Task: estimate the DFT-PBE result for tetragonal MoZnSr₂O₆.
Answer: net magnetic moment μ 0.00 μB per atom

Task: estimate the r2SCAN+U result for MnCs₃Br₅ (#140).
Answer: average volume per atom 40.5 A^3/atom
Experiment gives it a volume of 39.83 Å³/atom (diffraction).

Task: estimate the PET-MAD result for Sn₂InLa₂ (#127) (temperature: 1200).
Answer: thermal expansion anisotropy (α_max − α_min along the cell axes) from 300 K to 1200 K in MD with a universal potential 31.7 ×10⁻⁶ K⁻¹

Task: estimate the DFT-PBE result for La3Al (Cmcm).
Answer: net magnetic moment μ 0.00 μB per atom

Task: estimate the r2SCAN+U result for Sr2MnTcO6 (P-3m1).
Answer: net magnetic moment μ 0.00 μB per atom

Q: What does rev-vdW-DF2 give for LuTe₃ (lutetium tritelluride) (#63)?
A: The average volume per atom is 29.2 A^3/atom.

Task: estimate the spin-polarised G₀W₀@HSE06 result for Mn₂La₂O₂S₃ (#119) (start: HSE06).
Answer: HSE06+G0W0 offset of the lowest empty d level above the conduction band minimum 0.25 eV

Task: estimate the DFT-HSE06 result for Tc₃Nb₃Na₂Te₆ (#174).
Answer: calculated smallest direct gap 0.91 eV and calculated E_gap with SO coupling 0.73 eV